Simulation summary

- tetragonal Mg2OS (space group P4/mmm), +0.5% biaxial strain in the (001) plane: GGA-PBEsol lattice constant a 3.418 Å, lattice constant c 4.744 Å
- TiTa2Nb2N5 (space group I4/mmm), neutral N vacancy (next to 2 Ta and 4 Ti), 50-atom cell: GGA-PBEsol mean outward shift of the defect site's first shell of neighbours 0.062 Å, largest shift of a host atom 0.088 Å
- trigonal CdZnSe2 (cadmium zinc selenide) (space group P3m1): GGA-PBE volume 26.6 Å³/atom
- CuPt-ordered AsGa2P: HSE06@PBE theoretical band gap 1.80 eV; vs experiment: AsGa2P (alloy, F-43m): band gap = 2.0 eV (300 K)
- cubic intermetallic AuAgIn (space group F-43m), In-site Sn (Sn(In)), site fraction 1/8: GGA-PBEsol (remark: doubtful) density of states within about 0.4 eV of the Fermi level 0.365 states/eV per atom
- monoclinic Be4Mg2NP3 (space group Cm): GGA-PBE hole mass (harmonic mean over directions) 0.380 m_e
- α-Cr (001) surface, 7.0 Å slab: vdW-DF2 (remark: doubtful) theoretical band gap 0.00 eV; vs experiment: bulk Cr (bcc, Im-3m): band gap = 0 eV (a metal, no gap)
- rhombohedral CdScInO4 (cadmium scandium indium oxide) (space group R3m), (11-20) facet, 5.2 Å slab: HSE06+D3(BJ) theoretical smallest direct gap 2.729 eV
- monoclinic Sc5AlN6 (scandium aluminum nitride) (space group C2/m): LDA (remark: doubtful: the gap is so narrow that the bands may be crossed or inverted) theoretical smallest direct gap 0.325 eV
- In3Sr (space group P63/mmc): GGA-PBEsol formation energy -0.37 eV/atom
- TaCu (space group R-3m): MACE-MPA-0 (machine-learned potential) volume 15.3 Å³/atom
- monoclinic CdNiCl4 (cadmium nickel chloride) (space group C2/m), ultrathin sheet, 2 ML: r2SCAN+rVV10 largest spin moment on one atom 1.625 μB